Computed values

YNi12 (space group I4/mmm) by DFT (r2SCAN) -> volume 12 Å³/atom
KBaUCl6 (potassium barium uranium chloride) (space group No. 163) by r2SCAN+U -> volume 36 Å³/atom
LaScGa<sub>2</sub> (space group Amm2, #38) by DFT (r2SCAN) -> volume 24 Å³/atom
BiTeCl (space group P3m1, #156) by r2SCAN+rVV10 -> volume 33 Å³/atom
Sc<sub>4</sub>Ni<sub>13</sub>C<sub>4</sub> (space group Cmmm, #65) by DFT (r2SCAN) -> volume 12 Å³/atom
VNi12Ga3 (space group P4/mmm) by DFT (r2SCAN) -> volume 11 Å³/atom
ZrFe (space group Pm-3m, #221) by DFT (r2SCAN) -> volume 16 Å³/atom
YSc2PdO (space group P4/mmm) by DFT (r2SCAN) -> volume 18 Å³/atom
PdCu2Au (space group P4/mmm) by DFT (r2SCAN) -> volume 14 Å³/atom
La4Pd3Sn (space group Pmm2) by DFT (r2SCAN) -> volume 27 Å³/atom
Hf5Se4 (space group I4/m) by DFT (r2SCAN) -> volume 21 Å³/atom
NaIO<sub>3</sub> (space group Pnma, #62) by DFT (r2SCAN) -> volume 15 Å³/atom; vs experiment: volume 14.94 Å³/atom (diffraction)
LaNi<sub>2</sub>Al (space group Pmmn, #59) by DFT (r2SCAN) -> volume 18 Å³/atom
La2HAsO (space group I-4m2) by DFT (r2SCAN) -> volume 19 Å³/atom
Ba<sub>2</sub>Ag<sub>5</sub>Ga<sub>4</sub> (space group Fmmm, #69) by DFT (r2SCAN) -> volume 23 Å³/atom
V<sub>3</sub>Mn<sub>4</sub>Co (space group P4/mmm, #123) by DFT (r2SCAN) -> volume 13 Å³/atom
US2I2 (space group No. 12) by r2SCAN+rVV10 -> volume 35 Å³/atom
Pr<sub>2</sub>Al<sub>3</sub>Ge<sub>4</sub> (space group Cmce, #64) by DFT (r2SCAN) -> volume 20 Å³/atom
LaCu<sub>3</sub>Ti<sub>4</sub>O<sub>12</sub> (space group Im-3, #204) by r2SCAN+U -> volume 10 Å³/atom
C<sub>11</sub>H<sub>6</sub>ClN<sub>4</sub>O<sub>3</sub>Re (space group P-1, #2) by r2SCAN+rVV10 -> volume 12 Å³/atom
RuCuSb<sub>6</sub> (space group C2/m, #12) by r2SCAN+rVV10 -> volume 25 Å³/atom
Zr2Fe3Ru (space group P63/mmc) by DFT (r2SCAN) -> volume 15 Å³/atom
Zr3CoIr (space group C2/m) by DFT (r2SCAN) -> volume 19 Å³/atom
La<sub>4</sub>NiGa (space group P2<sub>1</sub>/m, #11) by DFT (r2SCAN) -> volume 30 Å³/atom
C9H14AgN5S3 (space group P63/m) by r2SCAN+rVV10 -> volume 10 Å³/atom
Y<sub>2</sub>Ru<sub>3</sub>Cu (space group R-3m, #166) by DFT (r2SCAN) -> volume 17 Å³/atom
Ru<sub>2</sub>ZrSi (space group Cmcm, #63) by DFT (r2SCAN) -> volume 15 Å³/atom
Li<sub>2</sub>CeNiO<sub>4</sub> (space group I-4m2, #119) by r2SCAN+U -> volume 11 Å³/atom
C17H11ClO2 (space group P21) by r2SCAN+rVV10 -> volume 10 Å³/atom
RbBeSnCl5 (space group C2/c) by r2SCAN+rVV10 -> volume 29 Å³/atom
VP<sub>2</sub>O<sub>4</sub>Cl<sub>7</sub> (space group P-1, #2) by r2SCAN+rVV10 -> volume 22 Å³/atom
Cs<sub>2</sub>Cu<sub>3</sub>ScF<sub>12</sub> (space group C2/m, #12) by DFT (r2SCAN) -> volume 16 Å³/atom